Sn2Si5C6Ge [R3m] (at a pressure of 5 GPa) was studied in SG4, where its N(E) within ~0.4 eV of EF equals 0.099 states/eV per atom.
Ca4Zr3O10 [I4/mmm] was studied in r²SCAN, where its formation energy equals -3.42 eV atom⁻¹.
Within mBEEF, CsCrSO6 [P312] (fixed CsMoSO6 cell) is found to have a maximum site-projected spin moment of 1.383 μ_B.
Within RS-DDH, silica (SiO2) [P6322] (-0.8% strain applied along the [0001] axis) is found to have a computed band gap of 9.94 eV. Measurements on unstrained SiO2 (amorphous, fused silica) find a band gap of 9.0 eV (298 K).
Within DD-r2SCANH, C3H3BrO2 [Cmc21] (at a pressure of 1 GPa) is found to have an optical absorption threshold at 10 per micron of 5.553 eV, an optical reflectance for 589 nm light of 7.853 %, a refractive index at a wavelength of 589 nm of 1.779, an absorption index k at 589 nm of 0.000, a refractive index at a wavelength of 193 nm of 1.326 and an absorption index k at 193 nm of 0.952.
Al2In2NPAs2 [Pmm2] was studied in GGA-PBEsol, where its N(E) within ~0.4 eV of EF equals 0.069 states/eV per atom.
PbCd2SeTe2 [P3m1] (at a pressure of 1 GPa) was studied in SCAN+rVV10 (remark: doubtful), where its me* equals 0.68 mₑ.
MnRe2O8 [P-3m1] (+1% biaxial strain in the (0001) plane) was studied in GGA-PBEsol (remark: not the ground state), where its maximum site-projected spin moment equals 4.666 μ_B.
Mn2Pt3Ni3 [Cm] was studied in PET-OMat-S (machine-learned potential) (remark: not the ground state), where its frequency of the lowest Γ-point optical mode (negative values denote imaginary frequencies) equals 49.99 cm-1.
NaBaVF6 [P312] (biaxially strained by -0.5% in the (0001) plane) was studied in TASK, where its maximum site-projected spin moment equals 1.970 μ_B.
Al2SSe2 [I41md] (at a pressure of 2 GPa) was studied in SCAN, where its computed min. direct gap equals 2.950 eV.
Within r²SCAN, ReMo3S7Se [P3m1] is found to have a N(E) within ~0.4 eV of EF of 0.307 states/eV per atom, a spin polarization near the Fermi level of 25.02 % and a maximum site-projected spin moment of 0.582 μ_B.
Sc2TeN [P4/mmm] was studied in PET-OMAD-S (machine-learned potential), where its G_VRH equals 62.97 GPa, its isotropic Young's modulus in the Voigt–Reuss–Hill (VRH) scheme equals 158.0 GPa, its elastic stiffness coefficient c11 equals 195.0 GPa, its elastic stiffness coefficient c12 equals 86.96 GPa, its elastic stiffness coefficient c13 equals 36.99 GPa and its elastic stiffness coefficient c33 equals 254.0 GPa.
TaW2CN2 [P3m1] was studied in MS2, where its computed band gap equals 0.00 eV.
Sc3Hf2NbIr6 [Cmmm] was studied in HSE, where its N(E) within ~0.4 eV of EF equals 0.493 states/eV per atom.
Within PBEsol+D3, simple hexagonal Si [P6/mmm] (started as Cmcm) is found to have a cell volume per atom of 14.6 Å³ per atom. When Si (Fd-3m) is measured, the volume is 20.02 Å³/atom (diffraction).
palmierite-type strontium orthovanadate (biaxially strained by +1.5% in the (0001) plane) was studied in HSE, where its me* equals 1.86 mₑ.
InCuFe2Se4 [I-42m] was studied in r²SCAN, where its magnetization M equals 0.00 μ_B/atom.
potassium tetrachloroaurate (KAuCl4) [C2/c] was studied in r²SCAN, where its hole eff. mass (directional harmonic avg.) equals 2.402 mₑ.
Within PET-OMat-S (machine-learned potential), Pb3SnHgSe5 [R3m] is found to have an elastic stiffness coefficient c11 of -47.90 GPa, an elastic stiffness coefficient c12 of 145.6 GPa, an elastic stiffness coefficient c13 of 31.39 GPa, an elastic stiffness coefficient c33 of 52.91 GPa and an elastic stiffness coefficient c44 of -165.6 GPa.
Within MACE-MPA-0+D3(BJ) (machine-learned potential), barium indium niobate (Ba2InNbO6) [Fm-3m] is found to have a cell volume per atom of 14.6 Å³ per atom.
Y6ScInN8 [C2/m] (biaxially strained by +1% in the (001) plane) was studied in optB88-vdW, where its computed band gap equals 0.55 eV.
Within DFT-LDA, Mg2CdGeSe4 [Cm] is found to have a N(E) within ~0.2 eV of EF of 0.054 states/eV per atom.
Within HSE, IrAsTe [Pca21] (-2.25% strain applied along the [010] axis) is found to have a cell volume per atom of 19.3 Å³ per atom.
Within HSE, Mg2CdSn3O6 [Cm] is found to have a computed band gap of 2.43 eV.
Within HSE, In5Te6 [C2/m] (-3% biaxial strain in the (010) plane) is found to have a computed band gap of 0.00 eV.
Within HSEsol, NbSn2Se2S4 [C2/m] (+1.5% biaxial strain in (001), no Poisson relaxation) is found to have a N(E) within ~0.2 eV of EF of 0.177 states/eV per atom.
CoPtZnO4 [Imma] was studied in r²SCAN, where its cell volume per atom equals 11.1 Å³ per atom.
Within HSE, Y4CoNi3Sn2 [Cm] is found to have a cell volume per atom of 20.0 Å³ per atom.
Within HSE, BiFeO3 [P4mm] is found to have a magnetization M of 0.00 μ_B/atom. Measurements on BiFeO3 (perovskite) find a saturation moment per atom of 0.01 μB (in a saturating field, 5 K, weak ferromagnetism of canted antiferromagnet, epitaxial film, SQUID magnetometry).
Co2PtNi2Al5 [I4mm] was studied in MACE-MPA-0 (machine-learned potential), where its cell volume per atom equals 12.4 Å³ per atom.
Mg2Ti4CN [P-3m1] (-3% strain applied along the [0001] axis) was studied in HSE, where its N(E) within ~0.2 eV of EF equals 0.405 states/eV per atom.